{"formula": "Nb3Au", "sg": "Pm-3n", "case": "+1.5% biaxial strain in the (111) plane", "xc": "PBEsol", "volume [A^3/atom]": 18, "experiment": "unstrained Nb3Au (Pm-3n): volume 17.73 Å³/atom (diffraction)"}
{"formula": "TaNb5N6", "sg": "R32, rhombohedral", "xc": "SevenNet-l3i5 (machine-learned potential)", "volume [A^3/atom]": 11}
{"formula": "InScB2N4", "sg": "I-42m, tetragonal", "xc": "r2SCAN", "volume [A^3/atom]": 10}
{"formula": "cadmium metastannate", "sg": "P21/m, monoclinic", "case": "-1.5% uniaxial deformation along [010]", "xc": "r2SCAN+D3(BJ)", "volume [A^3/atom]": 15}
{"formula": "wurtzite-derived Mg2PN3", "xc": "MACE-MPA-0 (machine-learned potential)", "volume [A^3/atom]": 11, "experiment": "volume 10.87 Å³/atom (diffraction)"}
{"formula": "CaNi3Al2", "sg": "P6/mmm, hexagonal", "xc": "GAM", "volume [A^3/atom]": 15}
{"formula": "LiCo2Ge", "sg": "I4/mmm", "xc": "LDA", "volume [A^3/atom]": 10, "experiment": "LiCo2Ge (Fm-3m): volume 11.41 Å³/atom (diffraction)"}
{"formula": "NaAgCaPbCl6", "sg": "R3, rhombohedral", "xc": "PET-OMat-S (machine-learned potential)", "volume [A^3/atom]": 28}
{"formula": "Sn4S6TeSe", "sg": "P1", "xc": "SevenNet-l3i5+D3(BJ) (machine-learned potential)", "volume [A^3/atom]": 25}
{"formula": "HfRu3B", "sg": "Pm-3m, cubic", "xc": "mBEEF", "volume [A^3/atom]": 13}
{"formula": "yttrium orthovanadate", "sg": "I41/amd, tetragonal", "xc": "MACE-MPA-0 (machine-learned potential)", "volume [A^3/atom]": 14, "experiment": "volume 13.28 Å³/atom (diffraction)"}
{"formula": "WMoRu2", "sg": "Cmmm", "xc": "LDA", "volume [A^3/atom]": 14}
{"formula": "Ta2WNbC2", "sg": "Pm", "xc": "r2SCAN", "volume [A^3/atom]": 13}
{"formula": "Ti2Mo2S5Se3", "sg": "P3m1", "xc": "LDA", "volume [A^3/atom]": 18}
{"formula": "Pb2SnSTe2", "sg": "Imm2, orthorhombic", "xc": "r2SCAN", "volume [A^3/atom]": 32}
{"formula": "Ir4RhAl5", "sg": "P4/m, tetragonal", "xc": "r2SCAN", "volume [A^3/atom]": 13}
{"formula": "SrPdSn3", "sg": "I4mm, tetragonal", "xc": "PBEsol", "volume [A^3/atom]": 26, "experiment": "volume 25.77 Å³/atom (diffraction)"}
{"formula": "15R-zinc(II) sulfide", "case": "-1.5% uniaxial deformation along [1-100]", "xc": "Stillinger-Weber (force field)", "volume [A^3/atom]": 20, "experiment": "unstrained ZnS (15-layer polytype, R3m): volume 19.85 Å³/atom (diffraction)"}
{"formula": "Li2MgZnAs2", "sg": "P-4m2", "case": "2 + 2 superlattice", "xc": "r2SCAN", "volume [A^3/atom]": 18}
{"formula": "Zr2S2SeTe", "sg": "P3m1, trigonal", "case": "+0.5% biaxial strain parallel to (0001)", "xc": "LDA", "volume [A^3/atom]": 24}
{"formula": "Sn2GeSi", "sg": "P-4m2, tetragonal", "case": "-0.5% biaxial strain parallel to (001)", "xc": "GFN1-xTB (tight binding)", "volume [A^3/atom]": 28}
{"formula": "TiSi5Mo2Ru4", "sg": "I4/mmm, tetragonal", "xc": "PBEsol", "volume [A^3/atom]": 13}
{"formula": "Sr6ZrO8", "sg": "Fm-3m, cubic", "case": "+3% uniaxial deformation along [111]", "xc": "MACE-MPA-0 (machine-learned potential)", "volume [A^3/atom]": 18}
{"formula": "AlGaO2", "sg": "Cc, monoclinic", "xc": "PBEsol", "volume [A^3/atom]": 15}
{"formula": "Ba2HfPtO6", "sg": "Fm-3m, cubic", "xc": "MACE-MPA-0 (machine-learned potential)", "volume [A^3/atom]": 14}
{"formula": "ZrTa", "sg": "P4/nmm, tetragonal", "xc": "rev-vdW-DF2", "volume [A^3/atom]": 20}
{"formula": "La2AlSi", "sg": "Pmc21, orthorhombic", "xc": "rev-vdW-DF2", "volume [A^3/atom]": 27}
{"formula": "WMoPt4", "sg": "P4/mmm, tetragonal", "case": "+2.4% uniaxial deformation along [001]", "xc": "LDA", "volume [A^3/atom]": 15}
{"formula": "MgAg2SnSe4", "sg": "P-42m", "case": "-3% uniaxial strain along [001]", "xc": "PBEsol", "volume [A^3/atom]": 27}
{"formula": "CaAg2Ge2", "sg": "I4/mmm, tetragonal", "case": "+2% uniaxial deformation along [110]", "xc": "WC", "volume [A^3/atom]": 20, "experiment": "unstrained CaAg2Ge2 (I4/mmm): volume 20.49 Å³/atom (diffraction)"}
{"formula": "Ga2GeS", "sg": "I-42d", "xc": "r2SCAN+D3(BJ)", "volume [A^3/atom]": 22}
{"formula": "AgAuGa2Se4", "sg": "I-4, tetragonal", "xc": "HISS", "volume [A^3/atom]": 24}